[GGA-PBEsol] AuAlSSe in Cc: volume = 22.0 Å^3/atom
[PET-OMAD-S (machine-learned potential)] BaZrPI in R3m, rhombohedral, -1.6% biaxial strain parallel to (10-10): volume = 27.1 Å^3/atom
[CHGNet 0.3.0 (machine-learned potential)] VCoSi in Pnma, orthorhombic, -2% biaxial strain parallel to (100): volume = 11.9 Å^3/atom; vs lab value: unstrained VCoSi (Pnma): volume 12.23 Å³/atom (293 K, diffraction)
[PET-OMat-S (machine-learned potential)] Ir2PtNiSi4 in Pm, +1.2% uniaxial strain along [100]: volume = 14.2 Å^3/atom
[GGA-PBEsol] LaAlO3 in Imma, orthorhombic: volume = 10.8 Å^3/atom; vs lab value: LaAlO3 (Pm-3m): volume 11.08 Å³/atom (diffraction)
[PET-OMat-S (machine-learned potential)] fcc Ag: volume = 17.9 Å^3/atom; vs lab value: volume 17.06 Å³/atom (diffraction)
[GFN1-xTB (tight binding)] HfTi3O8 in Cm: volume = 11.3 Å^3/atom
[GGA-PBE] Er9Fe10Ge10 in Immm, orthorhombic: volume = 17.3 Å^3/atom
[r²SCAN] MgO in Fm-3m, cubic: volume = 9.2 Å^3/atom; vs lab value: volume 9.34 Å³/atom (diffraction)
[PET-OMat-S (machine-learned potential)] Co2Ni3Si10 in Immm, orthorhombic, +2% biaxial strain parallel to (001): volume = 13.3 Å^3/atom
[PBE+D3(BJ)] WSTe in R3m: volume = 20.2 Å^3/atom
[GGA-PBE] Hf3Nb5C2N6 in Amm2, orthorhombic, +2% biaxial strain parallel to (001): volume = 11.6 Å^3/atom